Simulation summary

Task: estimate the r2SCAN+U result for VHf2Sr3O9 in C2/m.
Answer: quadrupole coupling size (V) 4.44 MHz and highest NQR line (V) 0.951 MHz

Q: What does r2SCAN+rVV10 give for rubidium guanidinate in Pnma?
A: The volume is 9.9 Å³ per atom.
In experiments on it, the volume is 10.13 Å³/atom (10 K, diffraction).

Q: What does DFT-r2SCAN give for LaRuRh2Ga4 in R-3m?
A: The resistivity times mean free path along worst axis is 66.1 ×10⁻¹⁶ Ω m².

Task: estimate the DFT-r2SCAN result for Sr3MgSb2O9 in P-3m1.
Answer: mean electron mass 0.31 electron masses

Q: What does r2SCAN+U shifted to the HSE06 gap give for TiCrYO6 in Cc?
A: The theoretical onset above band gap is 0.07 eV, the onset of direct absorption at 10 per μm is 2.42 eV, the direct absorption at 589 nm is 0.00 per μm and the efficiency of an ideal solar cell 0.5 μm thick by direct absorption is 12.8 %.

Task: estimate the DFT-r2SCAN result for In3AuPt12 in P4/mmm.
Answer: resistivity times mean free path along worst axis 14.5 ×10⁻¹⁶ Ω m²

Task: estimate the DFT-r2SCAN result for Ti2FeNiRh2Al2 in P-4m2.
Answer: log moment slope with log volume 6.44 and hydrostatic bulk modulus 183 GPa

Q: What does r2SCAN+U give for PuYbGe2O7 in C2?
A: The electrons per atom (filled shells, Pu 5f) is 5.1, the band centre from the Fermi level (filled shells, Pu 5f) is -1.42 eV, the electrons per atom (filled shells, Ge 4s) is 0.5, the band centre from the Fermi level (filled shells, Ge 4s) is -9.21 eV, the electrons per atom (filled shells, Ge 4p) is 1.0 and the band centre from the Fermi level (filled shells, Ge 4p) is -6.21 eV.